Benchmark for K2MgCl4 (I4/mmm)

Lattice constant a. In the lab it is 4.94 Å (K2NiF4 type). Calculations give 4.917 Å with PBEsol and 4.924 Å with r²SCAN.

Lattice constant c. Experiment gives 15.58 Å (single crystal, single-crystal X-ray diffraction). Calculations give 15.46 Å with PBEsol and 15.6 Å with r²SCAN.